Calculated properties

Compound & Space group & Case & observed & Method & Remark & Result \\
\hline
ZnTi4GeC2 & P-6m2, No. 187 & (10-10)-plane biaxial strain: +2% & - & GGA-PBE & - & mean atomic volume 14.1 Å³ per atom \\
ordered In0.5Al0.5As & P4/mmm, No. 123 & - & - & r2SCAN+rVV10 & - & mean atomic volume 20.6 Å³ per atom \\
Ru2CsO6 & Fd-3m, No. 227 & - & - & MACE-MPA-0 (machine-learned potential) & - & min. optical phonon freq. at Γ (imag. as negative) 29.12 cm^-1 \\
Ni2CoSi6 & I4/mmm, No. 139 & (110)-plane biaxial strain: +0.5% & - & GFN1-xTB (tight binding) & doubtful: it relaxed to a cell whose proportions differ from the given one's by over 8% & energy relative to the unstrained structure 0.154 meV atom⁻¹; average in-plane stress (tensile positive) 0.508 GPa \\
Mn2BaAs2 & I4/mmm, No. 139 & (001)-plane biaxial strain: -0.5% & unstrained Mn2BaAs2 (tetragonal ThCr2Si2-type, I4/mmm): ordered moment = 3.88 μB (for Mn, 10 K, neutron powder diffraction) & DFT-LDA & - & highest spin magnetic moment among all atomic sites 2.835 μ_B \\
WNbO4 & Pmn2_1, No. 31 & - & - & GGA-PBEsol & - & formation enthalpy -2.26 eV/atom \\
Rh5FeHf2B2 & P4/mbm, No. 127 & - & - & GGA-PBE & - & formation enthalpy -0.69 eV/atom \\
α-CsCl & - & +1% equibiaxial strain in (111), other strain components zero & - & SevenNet-0 (machine-learned potential) & - & energy relative to the unstrained structure 0.649 meV atom⁻¹; average in-plane stress (tensile positive) 0.270 GPa \\
Hf2SrBaO6 & P4/mmm, No. 123 & +1.6% equibiaxial strain in (110), other strain components zero & - & GGA-PBEsol & doubtful & hole conductivity effective mass (directional harmonic mean) 1.211 m_e \\
gamma-Si3N4 & Fd-3m, No. 227 & (001)-plane biaxial strain: -1.2% & - & PET-OMat-S+D3(BJ) (machine-learned potential) & - & energy relative to the unstrained structure 4.604 meV atom⁻¹; average in-plane stress (tensile positive) -7.522 GPa \\
MoHfN2 & P-6m2, No. 187 & under 6 GPa pressure & - & GGA-PBEsol & - & relative volume change -1.827 % \\
LiCd3 & Fm-3m & at 3 GPa & - & r2SCAN meta-GGA & - & mean atomic volume 18.7 Å³ per atom \\
Sn2Rb2O3 & R-3m, No. 166 & - & a = 6.086, c = 15.101 Å (diffraction) & GGA-PBE & - & unit cell dimension a 6.238 Å; unit-cell edge length c 15.34 Å; D_calc 4.398 g/cc; mean nearest-neighbour distance 2.380 Å; shortest O nearest-neighbour distance 2.083 Å; longest O–neighbour distance in the first coordination sphere 2.083 Å \\
GaBP2 & R3m, No. 160 & - & - & GGA-PBE & doubtful & direction-averaged optical dielectric constant 10.52; directionally averaged long-wavelength refractive index 3.243 \\
NbTa2PN2 & Pm, No. 6 & - & - & SevenNet-l3i5 (machine-learned potential) & - & mean atomic volume 13.4 Å³ per atom \\
Nb2Ta2CN3 & P-6m2, No. 187 & (0001)-plane biaxial strain: +0.8% & - & GGA-PBE & doubtful & DOS near E_F (about ±0.2 eV) 0.389 states/eV per atom; energy relative to the unstrained structure 1.807 meV atom⁻¹ \\
ordered Hf0.75Ti0.25O2 & Immm, No. 71 & -3% uniaxial strain parallel to [100] & - & GGA-PBEsol & - & hole conductivity effective mass (directional harmonic mean) 2.293 m_e; axial stress under uniaxial loading (tensile positive) -12.49 GPa \\
ZnHg2Be & P2_1, No. 4 & -1% uniaxial strain parallel to [001] & - & PBE+D3 & - & DOS near E_F (about ±0.2 eV) 0.277 states/eV per atom \\
TlI & - & sheet & - & DFT-LDA & - & ionization energy 5.18 eV \\
NbTaO5 & Pm, No. 6 & (001)-plane biaxial strain: +1.2% & - & GGA-PBEsol & - & calculated E_g 1.54 eV \\
GaBiSe2Te & P3m1, No. 156 & - & - & rev-vdW-DF2 & - & formation enthalpy -0.29 eV/atom \\
BiSnFeSr & I4/mmm, No. 139 & in the SrFePbBi lattice & - & GGA-PBEsol & - & net magnetic moment μ 0.00 Bohr magnetons per atom \\
Zr2GeO6 & I4/mmm, No. 139 & - & - & rigid-ion Morse (force field) & - & mean atomic volume 10.4 Å³ per atom \\
Ca2PCl & P3m1, No. 156 & - & - & GGA-PBEsol & - & stiffness matrix element C33 74.45 GPa; stiffness matrix element C44 2.20 GPa; Poisson's ratio (Voigt–Reuss–Hill average) 0.386 \\